Calculated properties

Rb4TlF5 (space group I4, No. 79) was studied in HISS, where its theoretical lowest direct bandgap equals 6.359 eV.

Ba3MgO4 (space group Cmmm) was studied in r2SCAN, where its theoretical lowest direct bandgap equals 2.194 eV.

WMo2Se2Te4 (space group P-6m2, No. 187) was studied in HSE06, where its theoretical lowest direct bandgap equals 0.901 eV.

ZrTi2Ni3Si3 (space group P3m1) was studied in HSE06, where its theoretical lowest direct bandgap equals 1.430 eV.

BFCl2 (space group Cmcm) (at 6 GPa) was studied in rVV10, where its theoretical lowest direct bandgap equals 4.556 eV.

Measurements on unstrained MgTe (β, wurtzite, P63mc) find a band gap of 3.49 eV (direct). wurtzite magnesium telluride (under biaxial strain of +0.75% in the (0001) plane) was studied in HSE12s, where its theoretical lowest direct bandgap equals 3.249 eV, its energy difference ΔE with respect to the unstrained lattice equals 0.759 meV/atom and its mean in-plane normal stress in the tension-positive convention equals 0.494 GPa.

In the lab, Lu2Si2O7 (C2/m) shows an optical gap of 7.15 eV (10 K, exciton peak in synchrotron VUV luminescence excitation). Within HISS+SOC, Lu2Si2O7 (lutetium pyrosilicate) (space group Fd-3m, No. 227) is found to have a theoretical lowest direct bandgap of 8.095 eV.

Within LDA, 3R-LaCuO2 is found to have a theoretical lowest direct bandgap of 2.445 eV.

Within r2SCAN, InAl3P2As2 (space group Amm2, No. 38) (under uniaxial strain of +3.6% in the [100] direction, other dimensions fixed) is found to have a theoretical lowest direct bandgap of 1.696 eV.

In experiments on ZnS (sphalerite, F-43m), the band gap is 3.6 eV (at Γ). ZnS (space group R3m) was studied in HSE06, where its theoretical lowest direct bandgap equals 3.427 eV.

CsRb2At3 (space group P-3m1, No. 164) (under biaxial strain of +0.5% in the (0001) plane) was studied in HSE06, where its theoretical lowest direct bandgap equals 3.914 eV.

Within M06, NaHf2N3 (space group P-3m1, No. 164) (under biaxial strain of +1% in the (0001) plane) is found to have a theoretical lowest direct bandgap of 4.473 eV.

Within DD-PBE0, Ba4S3O (space group C2/m) is found to have a theoretical lowest direct bandgap of 3.669 eV.

As measured, SiC (3C, F-43m) has a smallest direct gap of 6.0 eV (298 K). Within DD-r2SCANH, 2H-silicon carbide is found to have a theoretical lowest direct bandgap of 5.460 eV.

ZnInGaSe3Te (space group P1, No. 1) was studied in HSE12, where its theoretical lowest direct bandgap equals 2.221 eV.

BaHN (space group I4mm, No. 107) was studied in revM11, where its theoretical lowest direct bandgap equals 7.786 eV.

Within B3LYP, Rb2PtSe2 (space group Immm, No. 71) (under biaxial strain of +1.2% in the (100) plane) is found to have a theoretical lowest direct bandgap of 2.891 eV, an energy difference ΔE with respect to the unstrained lattice of 1.419 meV/atom and a mean in-plane normal stress in the tension-positive convention of 0.591 GPa.

Cd2SiS4 (space group I-42m, No. 121) (under uniaxial strain of +3% in the [100] direction, other dimensions fixed) was studied in r2SCAN+D4, where its theoretical lowest direct bandgap equals 2.896 eV.

Cu2CdSiSe4 (space group Pmn2_1, No. 31) was studied in M08-SO, where its theoretical lowest direct bandgap equals 3.708 eV.

Experiment gives ZnV2O6 (C2/m) a smallest direct gap of 2.6 eV (powder, diffuse reflectance). ZnV2O6 (zinc metavanadate) (space group Amm2, No. 38) was studied in SOGGA, where its theoretical lowest direct bandgap equals 1.494 eV.

In4Al2As3Bi3 (space group P3m1, No. 156) was studied in HISS+SOC (remark: doubtful: the gap is so narrow that the bands may be crossed or inverted), where its theoretical lowest direct bandgap equals 0.062 eV.

Ba2CaO3 (space group Immm, No. 71) (at the lattice parameters of Ba2SrO3) was studied in DSH, where its theoretical lowest direct bandgap equals 4.873 eV.

In2AlPSb2 (space group Cm) (at 2 GPa) was studied in r2SCAN0, where its theoretical lowest direct bandgap equals 2.025 eV.

In experiments on BaO (Fm-3m), the smallest direct gap is 3.98 eV (NaCl type, single crystal, 2 K, direct gap at X point). rock-salt BaO (space group Fm-3m) was studied in DD-r2SCANH, where its theoretical lowest direct bandgap equals 4.181 eV.

Na2YBiSe4 (space group P2/m, No. 10) (at the lattice parameters of Na2AcBiSe4) was studied in HSE06, where its theoretical lowest direct bandgap equals 2.222 eV.

Within vdW-DF-cx, SnHfS2Se2 (space group P3m1) is found to have a theoretical lowest direct bandgap of 1.287 eV.

Within r2SCAN, GaAl2P2Sb (space group Imm2) (on the lattice of GaAl2P2As) is found to have a theoretical lowest direct bandgap of 1.041 eV.

HfPt3S8 (space group P-3m1, No. 164) (at the lattice parameters of TiPt3S8) was studied in r2SCAN+D3(BJ), where its theoretical lowest direct bandgap equals 1.234 eV.

KPSSe2 (space group Immm, No. 71) was studied in r2SCAN+SOC, where its theoretical lowest direct bandgap equals 1.413 eV.

Experimentally, unstrained Ta2O5 (Amm2) has a band gap of 4.0 eV (powder, diffuse reflectance). Within r2SCAN, Ta2O5 (tantalum pentoxide) (space group Pmmn, No. 59) (+1.5% axial strain in the [010] direction) is found to have a theoretical lowest direct bandgap of 3.464 eV.

In4BAs2PSb2 (space group Cm, No. 8) (under biaxial strain of -0.8% in the (001) plane) was studied in r2SCAN+D3(BJ)-ATM (remark: doubtful: the gap is so narrow that the bands may be crossed or inverted), where its theoretical lowest direct bandgap equals 0.118 eV.

Within HSE06, AgGaCl3Br (space group P1, No. 1) (-1% axial strain in the [100] direction) is found to have a theoretical lowest direct bandgap of 4.729 eV.